DFT results

SnHfO3 (0001) [R-3] was studied in r2SCAN+rVV10, where its E_vac − E_VBM equals 5.27 eV.
Within r2SCAN, Al4Sc3Se [P4/mmm] is found to have a mean atomic volume of 19.3 A^3/atom.
ZnCdO2 [Pmc21] was studied in r2SCAN, where its E_f equals -1.40 eV/atom.
Experiment gives (SF3)(BF4) (Pnma) a volume of 13.77 Å³/atom (diffraction). Within r2SCAN+rVV10, trifluorosulfonium tetrafluoroborate [Cmc21] is found to have a mean atomic volume of 14.7 A^3/atom.
NiMgF6 [R-3] was studied in r2SCAN, where its net magnetic moment μ equals 0.00 μB/atom.
CdSiSb2 [I-42d] (temperature: 300) was studied in Boltzmann equation in r2SCAN, where its avg. lattice thermal conductivity (LTC) at 300 K with the r2SCAN meta-GGA equals 6.2 W/m·K, its lattice thermal conductivity along the least conductive direction at 300 K (BTE, r2SCAN) equals 5.79 W/m·K, its κ_L,max/κ_L,min at 300 K (r2SCAN, BTE) equals 1.10, its ⟨Γ/ω⟩ (phonon BTE, r2SCAN, 300 K) equals 0.93 % and its coherence fraction κ_C/(κ_P + κ_C) at 300 K from r2SCAN BTE calculations equals 1.60 %.
YTlSe2 (0001) [R-3m] (another cut of the same face) was studied in r2SCAN+rVV10 (remark: may be polar), where its surface energy σ equals 0.85 J/m2.
Bi3LuO6 [R3] was studied in r2SCAN, where its net magnetic moment μ equals 0.00 μB/atom.